DFT results

1. MnP-type IrSi (Pnma): PET-MAD (a learned potential that was trained on r2SCAN), at its own relaxed structure and not DFT's formation enthalpy -0.74 eV atom⁻¹ [lab value: formation enthalpy -0.6675 eV/atom (powder, high-temperature direct synthesis calorimetry)]
2. rutile manganous fluoride: B3LYP formation enthalpy -3.05 eV atom⁻¹ [lab value: formation enthalpy -803 kJ/mol (298 K)]
3. MgNb$_{2}$O$_{6}$ (magnesium metaniobate) (#60): r2SCAN+rVV10 formation enthalpy -3.04 eV atom⁻¹ [lab value: formation enthalpy -2576 kJ/mol (powder, DSC heat of reaction of MgO with Nb2O5)]
4. spinel Rh$_{2}$CuS$_{4}$ (#227): r2SCAN0 formation enthalpy -0.69 eV atom⁻¹
5. tausonite (strontium titanium trioxide): r²SCAN formation enthalpy -3.45 eV atom⁻¹ [lab value: formation enthalpy -1670.7 kJ/mol (cubic, 298 K)]
6. Re$_{2}$C (#194): r²SCAN formation enthalpy -0.09 eV atom⁻¹
7. In$_{2}$Na$_{2}$SiS$_{6}$ (#9): RPBE formation enthalpy -0.84 eV atom⁻¹
8. 1T-titanium(IV) telluride: rVV10 formation enthalpy -0.64 eV atom⁻¹ [lab value: formation enthalpy -50.9 kcal/mol, or -0.736 eV/atom]
9. LiN3 (C2/m): PBE formation enthalpy -0.10 eV atom⁻¹ [lab value: formation enthalpy 10.8 kJ/mol, or 0.028 eV/atom (298 K)]
10. chalcopyrite ZnSiP2 (I-42d): r²SCAN formation enthalpy -0.40 eV atom⁻¹ [lab value: formation enthalpy -123.9 kJ/mol, or -0.321 eV/atom]
11. zinc-blende beryllium selenide (#216): PBE formation enthalpy -0.79 eV atom⁻¹
12. ZrSeS (#156): LAK formation enthalpy -1.65 eV atom⁻¹
13. Er$_{3}$Al$_{5}$O$_{12}$ (erbium aluminium garnet) (#230): PBE0 formation enthalpy -3.46 eV atom⁻¹
14. Na$_{2}$Be$_{4}$B$_{4}$O$_{11}$ (#1): SCAN formation enthalpy -2.73 eV atom⁻¹
15. InYBa$_{2}$Se$_{5}$ (#36): RPBE formation enthalpy -1.60 eV atom⁻¹
16. L12 Pt$_{3}$Lu (#221): rVV10 formation enthalpy -1.04 eV atom⁻¹
17. KCu3S2 (C2/m): r2SCAN0 formation enthalpy -0.70 eV atom⁻¹
18. Pd2In3 (P-3m1): r²SCAN formation enthalpy -0.55 eV atom⁻¹ [lab value: formation enthalpy -276.1 kJ/mol (powder, 320 K, tin solution calorimetry)]
19. CaTa4O11 (P6322): PBE0 formation enthalpy -3.08 eV atom⁻¹
20. GdVO4 (I41/amd): LDA formation enthalpy -3.31 eV atom⁻¹
21. anti-La2O3-type Mg$_{3}$Sb$_{2}$: LDA formation enthalpy -0.41 eV atom⁻¹ [lab value: formation enthalpy -68 kcal/mol, or -0.59 eV/atom]
22. AuHf$_{2}$ (#139): r2SCAN-L formation enthalpy -0.40 eV atom⁻¹
23. Cs$_{2}$NaBiCl$_{6}$ (caesium sodium bismuth chloride) (#225): rVV10 formation enthalpy -1.82 eV atom⁻¹
24. Au$_{2}$Tm (#139): PET-OMat (a learned potential that was trained on PBE), at its own relaxed structure and not DFT's formation enthalpy -0.91 eV atom⁻¹